NbCo4Al5 (P4/mmm) was studied in DFT (r2SCAN), where its V/N equals 12.3 Å3/atom. Within DFT (r2SCAN), cubic lithium bismuthide (Fm3̄m, No. 225) is found to have a V/N of 18.6 Å3/atom. Within WC, Ga₅RuLa (P4/mmm, No. 123) is found to have a V/N of 19.1 Å3/atom. Within r2SCAN+D3(BJ), Bi4Se2S (R-3m) (at 1.5 GPa) is found to have a V/N of 28.8 Å3/atom. Within hybrid DFT (HSE06), ordered Cd₀.₆Hg₀.₄Se₀.₂Te₀.₈ (R3m, No. 160) (ε_biax = -1.6% in the (101̄0) plane) is found to have a V/N of 33.5 Å3/atom. BP (boron phosphide) (Fm3̄m, No. 225) was studied in vdW-DF3-opt2, where its V/N equals 10.2 Å3/atom. Experimentally, BP (F-43m) has a volume of 11.68 Å³/atom (diffraction). Within hybrid DFT (HSE06), CaMnF6 (R-3) (+0.5% biaxial strain in the (0001) plane) is found to have a V/N of 15.8 Å3/atom. SrCu3O4 (Cmmm) (-1% uniaxial strain along [010]) was studied in MACE-MPA-0 (machine-learned potential), where its V/N equals 13.8 Å3/atom. Pt₈Ta (I4/mmm, No. 139) (-0.8% strain applied along the [100] axis) was studied in vdW-DF2, where its V/N equals 17.3 Å3/atom. Within DFT-LDA, SrAg₄As₂ (R3̄m, No. 166) is found to have a V/N of 19.4 Å3/atom. PtSn₂S₄Se₂ (P3m1, No. 156) was studied in rVV10, where its V/N equals 23.0 Å3/atom. CaGeN (P4/nmm) was studied in DFT (r2SCAN), where its V/N equals 15.9 Å3/atom. Within hybrid DFT (HSE06), ordered Cd₀.₂₅Zn₀.₇₅Se₀.₇₅Te₀.₂₅ (Pmm2, No. 25) is found to have a V/N of 26.0 Å3/atom. SnTaBa₂O₆ (P4/mmm, No. 123) (at a pressure of 12 GPa) was studied in MACE-MPA-0 (machine-learned potential), where its V/N equals 13.6 Å3/atom. Hf2CSi (P63/mmc) was studied in hybrid DFT (HSE06), where its V/N equals 15.5 Å3/atom. Ir4P4Te3S (R3) was studied in HISS, where its V/N equals 17.4 Å3/atom. CaGeN2 (I-42d) was studied in DFT (PBEsol), where its V/N equals 13.0 Å3/atom. Within optB88-vdW, ordered HgSe₀.₄Te₀.₆ (R3m, No. 160) is found to have a V/N of 34.1 Å3/atom. NaGeO6I (P312) was studied in DFT (r2SCAN), where its V/N equals 12.5 Å3/atom. GaAl2SbAs2 (Imm2) was studied in DFT (r2SCAN), where its V/N equals 24.8 Å3/atom. La3Y2LuSb3As3 (Cm) was studied in DFT (PBEsol), where its V/N equals 28.2 Å3/atom. ZnSiPSb (I212121) was studied in hybrid DFT (HSE06), where its V/N equals 23.1 Å3/atom. EuC₂ (europium dicarbide) (I4/mmm, No. 139) was studied in hybrid DFT (HSE06), where its V/N equals 18.3 Å3/atom. In the lab, EuC2 (C2/c) shows a volume of 18.70 Å³/atom (298 K, diffraction). Within DFT-LDA, L10 iron platinum (P4/mmm, No. 123) (at a pressure of 6 GPa) is found to have a V/N of 12.8 Å3/atom. As measured, FePt (P4/mmm) at ambient pressure has a volume of 13.80 Å³/atom (diffraction).